Crystal & Symmetry & System & Functional & Remark & Result & experiment \\
\hline
rhombohedral La$_4$Y$_2$O$_9$ & R3, #146 & (0001) in-plane biaxial strain of -1% & DFT-PBE & - & computed band-gap energy 4.09 eV & - \\
tetragonal Fe$_5$Co$_4$Pd & P4/mmm, #123 & - & DFT-r2SCAN & - & DOS within ~0.2 eV of E$_F$ 0.315 states/eV per atom; spin polarization P close to the Fermi level -22.35 %; maximum local spin moment 3.281 μB & - \\
monoclinic In$_2$GaAlN$_4$ & Cm, #8 & +1.5% [100] uniaxial strain, lateral dimensions fixed & HSE06@PBE & - & computed lowest direct band-gap energy E$_{dir}$ 1.483 eV & - \\
cubic Rb$_4$Ca$_3$CdCl$_{12}$ & Im$\bar{3}$m, #229 & under uniaxial strain of +1.5% in the [001] direction & DFT-PBEsol & - & electron effective mass m* 0.46 m_0 & - \\
wurtzite aluminum nitride & - & (11$\bar{2}$0) in-plane biaxial strain of -4.5% & MEAM (force field) & - & energy relative to the unstrained structure 22.30 meV per atom; avg. in-plane stress (+ = tension) -7.171 GPa & - \\
orthorhombic iron diboride & Pnma, #62 & (010) in-plane biaxial strain of +1% & DFT-PBEsol & without LO-TO splitting & top zone-centre optical mode 945 cm^-1 & - \\
M'-type yttrium tantalate & - & (010) in-plane biaxial strain of +1% & HSE06@PBE & - & computed lowest direct band-gap energy E$_{dir}$ 6.296 eV & unstrained YTaO4 (C2/c): band gap 5.0 eV (transmittance) \\
orthorhombic BaSrHfZrO$_6$ & Pmmm, #47 & under uniaxial strain of -0.5% in the [001] direction & B3LYP & - & computed band-gap energy 5.35 eV & - \\